Simulation summary

Crystal  Symmetry  Case  Functional  Average volume per atom [Å^3/atom]  lab value
C2 Ga1 W3  P63/mmc  -  DFT (r2SCAN)  12.4  -
Ag3 La1 Mg3 Y2  Amm2  -  DFT (r2SCAN)  24.3  -
Ga5 Ir2  C2/c  -  DFT (PBEsol)  16.0  -
Co5 Mn3 Pd2  P3m1  -  DFT (PBEsol)  11.2  -
delta′-Ti2N  I41/amd  +0.75% biaxial strain in the (110) plane  GFN1-xTB (tight binding)  12.3  unstrained Ti2N (I41/amd): volume = 12.58 Å³/atom (diffraction)
L12 FePd3  Pm-3m  -  TM  14.1  -
BeHgGe2As4  Fmm2  -  DFT (r2SCAN)  22.4  -
In5As2P2Sb  P1  P1 order with 67% unlike pairs  DFT (PBEsol)  28.0  -
PdIn  Pm-3m  -  vdW-DF-cx  17.5  -
AgCuSe6  C2/m  +2% biaxial strain in the (100) plane  r2SCAN+rVV10  24.9  -
Au1 Ni3 Sn2  P6/mmm  P6/mmm order with 67% unlike pairs  MACE-MPA-0 (machine-learned potential)  17.2  -
Ag2 Si2 Sr1  I4/mmm  +2% biaxial strain in the (001) plane  optB88-vdW  21.2  unstrained Ag2 Si2 Sr1 (I4/mmm): volume = 20.11 Å³/atom (diffraction)